Computed values

At the r2SCAN+U level, tetragonal CrBa<sub>3</sub>O<sub>5</sub> [P4/mbm] shows a largest atomic moment of 1.70 μB, a magnetisation of 0.00 T and a lead of parallel spins over the best other order of -25 meV per magnetic atom.
According to r2SCAN meta-GGA, monoclinic FeCl<sub>3</sub> [C2/m] has a largest atomic moment of 3.78 μB, a magnetisation of 0.00 T and a lead of parallel spins over the best other order of -8 meV per magnetic atom. In the lab, FeCl3 (rhombohedral) shows an ordered moment of 4.3 μB (for Fe, neutron diffraction).
According to r2SCAN+U+rVV10, trigonal CoIBr [P3m1] has a largest atomic moment of 2.64 μB, a magnetisation of 0.00 T and a lead of parallel spins over the best other order of -3 meV per magnetic atom.
According to r2SCAN+U, rhombohedral TiAlAc<sub>2</sub>O<sub>6</sub> [R-3] (remark: the magnetic order is undecided) has a largest atomic moment of 0.69 μB, a magnetisation of 0.09 T and a lead of parallel spins over the best other order of -0.2 meV per magnetic atom.
At the r2SCAN+U level, rhombohedral PdMnF<sub>6</sub> [R-3] shows a largest atomic moment of 2.66 μB, a magnetisation of 0.58 T and a lead of parallel spins over the best other order of 3 meV per magnetic atom.
At the r2SCAN meta-GGA level, tetragonal Fe<sub>2</sub>LiP<sub>2</sub> [P-4m2] shows a largest atomic moment of 2.62 μB, a magnetisation of 0.00 T and a size of the spin polarisation at Fermi level of 0.0 %.
According to r2SCAN+rVV10, tetragonal V<sub>2</sub>CsOS<sub>2</sub> [P4/mmm] has a largest atomic moment of 1.59 μB, a magnetisation of 0.00 T, a size of the spin polarisation at Fermi level of 0.0 % and a lead of parallel spins over the best other order of -222 meV per magnetic atom.
According to r2SCAN meta-GGA, tetragonal MnKSb [P4/nmm] has a largest atomic moment of 4.27 μB, a magnetisation of 0.00 T and a lead of parallel spins over the best other order of -272 meV per magnetic atom. In experiments on MnKSb (P4/nmm), the ordered moment is 4 μB (for Mn, 11 K, neutron powder diffraction).
At the r2SCAN meta-GGA level, orthorhombic LuGdO<sub>2</sub>Se [Cmce] shows a largest atomic moment of 6.84 μB, a magnetisation of 0.00 T and a lead of parallel spins over the best other order of -3 meV per magnetic atom.
At the HSE06 hybrid DFT level, tetragonal FeLi<sub>3</sub>Se<sub>2</sub>I<sub>2</sub> [P-4m2] shows a largest atomic moment of 3.81 μB, a magnetisation of 0.00 T and a lead of parallel spins over the best other order of -272 meV per magnetic atom.
At the r2SCAN+rVV10 level, CuScWCl7 [P-1] shows a largest atomic moment of 0.99 μB, a magnetisation of 0.00 T and a lead of parallel spins over the best other order of -85 meV per magnetic atom.
According to r2SCAN meta-GGA, tetragonal Ta<sub>2</sub>NpO<sub>6</sub> [P4/mmm] (remark: the magnetic order is undecided) has a largest atomic moment of 3.61 μB, a magnetisation of 0.35 T, a size of the spin polarisation at Fermi level of 7 % and a lead of parallel spins over the best other order of 1 meV per magnetic atom.
At the r2SCAN+U level, tetragonal Cr<sub>2</sub>RbCsF<sub>6</sub> [P4/m] shows a largest atomic moment of 3.09 μB, a magnetisation of 0.00 T and a lead of parallel spins over the best other order of -6 meV per magnetic atom.
At the r2SCAN meta-GGA level, rhombohedral Co<sub>3</sub>Tl<sub>2</sub>O<sub>8</sub> [R-3m] (remark: the magnetic order is undecided) shows a largest atomic moment of 0.23 μB, a magnetisation of 0.08 T, a size of the spin polarisation at Fermi level of 100 % and a lead of parallel spins over the best other order of 1 meV per magnetic atom.
At the r2SCAN meta-GGA level, orthorhombic Co<sub>4</sub>Ti<sub>3</sub>Ge<sub>3</sub> [Imm2] shows a largest atomic moment of 0.89 μB, a magnetisation of 0.00 T, a size of the spin polarisation at Fermi level of 0.0 % and a lead of parallel spins over the best other order of -15 meV per magnetic atom.
At the r2SCAN meta-GGA level, rhombohedral Gd<sub>4</sub>O<sub>2</sub>N<sub>3</sub>H [R3m] shows a largest atomic moment of 6.90 μB, a magnetisation of 0.00 T and a lead of parallel spins over the best other order of -3 meV per magnetic atom.